Calculated properties

formula & symmetry & theory & result & measured \\
\hline
SmMg₁₆Al₁₂ & I4̄3m, cubic & DFT-r2SCAN & crystallographic density Dx 2.49 g/cc; E_compound − E_competing phases 5 meV/atom; electronic DOS g(EF) 0.43 per eV per atom & - \\
potassium hexafluorotitanate (K₂TiF₆) & P3̄m1, trigonal & PBE0 & cell volume per atom 15.1 Å^3/atom & volume 14.63 Å³/atom (diffraction) \\
BaBeSi₂Te₆ & P1, triclinic & DFT-PBEsol & magnetization M 0.00 Bohr magnetons per atom & - \\
rubidium manganate (Rb₂MnO₄) & C2/m, monoclinic & r2SCAN+U & formation energy per atom -1.66 eV/atom & - \\